PET-MAD-S 1.6 (machine-learned potential) run on Ti4MoAl (space group P4/mmm) (remark: doubtful: the cell is unstable against strain in DFT) finished: Voigt–Reuss–Hill shear modulus = 36.85 GPa, Young's modulus (Voigt–Reuss–Hill average) = 100.3 GPa, single-crystal elastic constant C11 = 161.6 GPa, single-crystal elastic constant C12 = 96.38 GPa, single-crystal elastic constant C13 = 102.8 GPa, single-crystal elastic constant C33 = 152.6 GPa
HSE run on ordered Hf0.75Zr0.25GeSb (space group I4mm) finished: mean density of states in a window of roughly ±0.4 eV centred on E_F = 0.276 states/eV per atom
r2SCAN+rVV10 run on stannite-type silver zinc tin sulfide, +1% biaxial strain in the (001) plane finished: mean atomic volume = 22.7 A^3/atom
HSE run on hexagonal nickel nitride, +2.4% biaxial strain in the (10-10) plane finished: theoretical band gap = 0.00 eV
r²SCAN run on SrBa2O3 (space group Cmcm) finished: mean atomic volume = 19.3 A^3/atom
HSE run on SrLaSb2As2 (space group Amm2) (remark: doubtful) finished: mean density of states in a window of roughly ±0.2 eV centred on E_F = 0.213 states/eV per atom
r²SCAN run on FeRh4 (space group I4/m) (remark: not the ground state) finished: E_form = -0.06 eV/atom
r²SCAN run on Cs3BrCl2 (space group Cmcm) finished: average high-frequency dielectric constant = 2.381, isotropically averaged refractive index n(λ → ∞) = 1.543
MACE-MPA-0 (machine-learned potential) run on MgAgInAl (space group Cm) finished: single-crystal elastic constant C44 = 15.78 GPa, Voigt-Reuss-Hill Poisson ratio ν_VRH = 0.350, longitudinal sound velocity v_l (polycrystalline) = 3.732 km s⁻¹, polycrystalline shear wave velocity = 1.793 km s⁻¹, elastic-constant Debye temperature T_D = 215.2 K
GGA-PBEsol run on CdHg2Zn3S6 (space group Pmm2) finished: hole effective mass (harmonic mean over directions) = 0.229 mₑ, Voigt–Reuss–Hill shear modulus = 23.35 GPa, Young's modulus (Voigt–Reuss–Hill average) = 62.95 GPa, Voigt-Reuss-Hill Poisson ratio ν_VRH = 0.348, longitudinal sound velocity v_l (polycrystalline) = 4.201 km s⁻¹
MS-B86bl run on Li3Au (space group Pm-3m) finished: mean atomic volume = 15.7 A^3/atom; vs measured: Li3Au (Fm-3m): volume 15.64 Å³/atom (diffraction)
GGA-PBEsol run on ordered Sn0.2Ge0.4Si0.4 (space group R3m) finished: single-crystal elastic constant C33 = 145.5 GPa, single-crystal elastic constant C44 = 40.46 GPa, Voigt-Reuss-Hill Poisson ratio ν_VRH = 0.233, Vickers hardness H_V from an empirical formula = 6.683 GPa, longitudinal sound velocity v_l (polycrystalline) = 5.338 km s⁻¹, polycrystalline shear wave velocity = 3.150 km s⁻¹